Calculated properties

Q: What does PBE0 give for SnPbSi14 in P-42m?
A: The theoretical smallest direct gap is 1.126 eV.

Q: What does HSE06@PBE give for SnGeC₁₄ in P4̄m2?
A: The theoretical smallest direct gap is 2.897 eV.

Task: estimate the r2SCAN result for Mg₆SeTe₅ in Cmmm (+0.8% biaxial strain in the (001) plane).
Answer: theoretical smallest direct gap 1.065 eV

Q: What does HSE06@PBE give for In₂GaAlN₄ in Cm (+2% biaxial strain in the (001) plane, other dimensions held)?
A: The theoretical smallest direct gap is 1.529 eV.

Task: estimate the HSE06@PBE result for SrCaO2 in R-3m (at 2 GPa).
Answer: theoretical smallest direct gap 5.450 eV

Task: estimate the LDA result for an isolated sheet of GeSb₂Te₄ (GST124).
Answer: theoretical smallest direct gap 0.552 eV

Q: What does HSE06@PBE give for BaSnF6 in R-3 (+1.5% biaxial strain in the (0001) plane)?
A: The theoretical smallest direct gap is 7.665 eV.

Q: What does GW (G₀W₀@PBE) give for ScSbSeTe₂ in P2₁/m (-4.5% biaxial strain in the (001) plane)?
A: The theoretical smallest direct gap is 1.483 eV.

Q: What does PBEsol give for 4H-silicon carbide in P6₃mc (+4.5% biaxial strain in the (0001) plane, other dimensions held)?
A: The theoretical smallest direct gap is 3.005 eV.
When unstrained SiC (3C, F-43m) is measured, the smallest direct gap is 5.8 eV (X5v-X1c critical point transition, assigned with band calculation, reflectivity).

Q: What does revTPSS give for Ga₂Al₃PSb₄ in R3m (+2% biaxial strain in the (0001) plane, other dimensions held) (remark: doubtful: the gap is so narrow that the bands may be crossed or inverted)?
A: The theoretical smallest direct gap is 0.080 eV.

Task: estimate the PBE+U result for wurtzite zinc(II) oxide (+2% uniaxial strain along [1-100]).
Answer: theoretical smallest direct gap 1.491 eV
Experimentally, unstrained ZnO (P63mc) has a band gap of 3.35 eV (300 K).

Q: What does HSE06@PBE give for La₂YAlO₆ in P6̄m2?
A: The theoretical smallest direct gap is 5.296 eV.

Task: estimate the HSE06@PBE result for monoclinic Ba₂BiTaO₆ (-1% biaxial strain in the (100) plane) (remark: doubtful: the step to a band edge, which was taken from another method's bands, may not hold here).
Answer: theoretical smallest direct gap 3.610 eV
Experimentally, Ba2BiTaO6 (R-3) has a band gap of 3.2 eV (film, 40 nm, optical absorption).

Task: estimate the PW91 result for InGa₂AlO₆ in R3 (-0.5% biaxial strain in the (0001) plane).
Answer: theoretical smallest direct gap 2.550 eV

Q: What does PBE give for In₂Ga₅As₇ in P1 (-2.4% biaxial strain in the (100) plane)?
A: The theoretical smallest direct gap is 0.296 eV.

Task: estimate the LDA result for ScAl₇N₈ in Cm.
Answer: theoretical smallest direct gap 4.063 eV

Task: estimate the HSE06@PBE result for WMoSSe₃ in P3m1 (-3% biaxial strain in the (0001) plane).
Answer: theoretical smallest direct gap 2.104 eV

Task: estimate the GW (G₀W₀@PBE) result for BeO (beryllia) in F4̄3m (-0.8% biaxial strain in the (111) plane).
Answer: theoretical smallest direct gap 10.23 eV
Measurements on unstrained BeO (wurtzite, P63mc) find a band gap of 10.5 eV (approximate value).

Q: What does HSE03 give for an isolated sheet of WMoSe₄ (+3% biaxial strain in its plane)?
A: The theoretical smallest direct gap is 1.619 eV.

Task: estimate the PBE result for YIn₃N₄ in R3̄m (on the lattice of YSc3N4).
Answer: theoretical smallest direct gap 1.135 eV

Task: estimate the HSE06@PBE result for Cd₄TeSe₃ in P4̄3m.
Answer: theoretical smallest direct gap 1.282 eV

Q: What does LDA give for GaAl₃P₂As₂ in P3m1?
A: The theoretical smallest direct gap is 1.210 eV.

Task: estimate the HSE06@PBE result for cubic Cs3Sb in Fm-3m (-3% uniaxial strain along [110]).
Answer: theoretical smallest direct gap 1.526 eV
Experimentally, unstrained Cs3Sb (alloy, Fd-3m) has a band gap of 1.6 eV (300 K).

Q: What does MS2 give for GaBP₂ in P3m1?
A: The theoretical smallest direct gap is 1.567 eV.

Q: What does HSE06@PBE give for SiSe2 in C2 (-2% biaxial strain in the (001) plane)?
A: The theoretical smallest direct gap is 2.503 eV.

Q: What does LDA give for MgTa2O6 in P-421m?
A: The theoretical smallest direct gap is 3.206 eV.
Measurements on MgTa2O6 (P42/mnm) find a band gap of 4.28 eV (absorption edge in optical transmission).

Q: What does HSE06@PBE give for KYZr₂O₆ in P4/mmm?
A: The theoretical smallest direct gap is 4.944 eV.

Task: estimate the SCAN result for In₃GaN₄ in P6₃mc.
Answer: theoretical smallest direct gap 0.371 eV

Q: What does GLLB-SC give for cubic indium(III) phosphide in F4̄3m (+1.5% uniaxial strain along [110], other dimensions held)?
A: The theoretical smallest direct gap is 1.208 eV.
In experiments on unstrained InP (sphalerite, F-43m), the band gap is 1.3 eV.

Q: What does LAK give for orthorhombic magnesium germanium nitride in Pna2₁?
A: The theoretical smallest direct gap is 3.739 eV.
When MgGeN2 (Pna21) is measured, the band gap is 4.28 eV (film, optical transmittance).

Task: estimate the HSE06 result for zincblende cuprous chloride in F4̄3m (+1.5% biaxial strain in the (110) plane).
Answer: theoretical smallest direct gap 2.295 eV
In the lab, unstrained CuCl (F-43m) shows a band gap of 3.4 eV (direct).

Q: What does PBE give for ScNbO₄ (scandium niobate) in Cmmm (+2.25% shear strain between [001] and [100])?
A: The theoretical smallest direct gap is 2.212 eV.
In experiments on unstrained ScNbO4 (monoclinic wolframite-type, P2/c), the band gap is 4.8 eV (powder, UV-vis diffuse reflectance).